DFT results

wurtzite InN (space group P63mc) by DFT (LDA) -> average volume per atom 14.9 Å³ per atom; vs measured: volume 15.39 Å³/atom (diffraction)
CdMnTi2O6 (space group R3), +1.5% biaxial strain in the (0001) plane, other dimensions held by DFT-PBE -> net spin moment 0.50 μB per atom
Sc2CoIrO6 (space group C2/m, monoclinic) by SevenNet-l3i5 (machine-learned potential) (remark: doubtful: it relaxed to a cell whose proportions differ from the given one's by over 8%) -> lowest zone-center optical phonon frequency (negative if imaginary) 36.73 cm-1
hcp Pd (space group P63/mmc) by RPBE -> average volume per atom 15.8 Å³ per atom; vs measured: Pd (Fm-3m): volume 14.71 Å³/atom (diffraction)
Co2PdNi2 (space group R-3m, rhombohedral), ε_biax = -1% in the (0001) plane by EAM (force field) -> average volume per atom 11.8 Å³ per atom
Ba2ZrSnO6 (space group P4/mmm, tetragonal), uniaxial [100] strain of +1% by DFT (r2SCAN) -> E(ε) − E(0) 1.046 meV atom⁻¹, uniaxial tensile stress (negative in compression) 2.533 GPa
Mn3Co3In2 (space group P-4m2, tetragonal) by DFT-PBEsol -> average volume per atom 13.6 Å³ per atom
WGeSi (space group Cm, monoclinic) by DFT (LDA) -> N(E) within ~0.4 eV of EF 0.192 states/eV per atom
Cu2GaInO4 (space group P-3m1, trigonal) by MACE-MPA-0 (machine-learned potential) (remark: without LO-TO splitting) -> highest phonon wavenumber at q = 0 (without LO–TO splitting) 658 cm-1
PtPd2NiGe4 (space group Pm, monoclinic), ε_biax = -4.5% in the (001) plane by PET-OMAD-S (machine-learned potential) -> average volume per atom 14.8 Å³ per atom
Zr2PtNiSi4 (space group Pm), +2% biaxial strain in the (001) plane by DFT-PBE -> unit-cell edge length a 5.413 angstrom, lattice parameter b 4.055 angstrom, cell parameter along the c axis 5.672 angstrom, D_calc 7.318 g/cm3, average nearest-neighbor distance 2.540 angstrom, minimum first-shell distance around Ni 2.416 angstrom
monoclinic InSe (space group C2/m) by PBE+D3(BJ) -> average volume per atom 25.9 Å³ per atom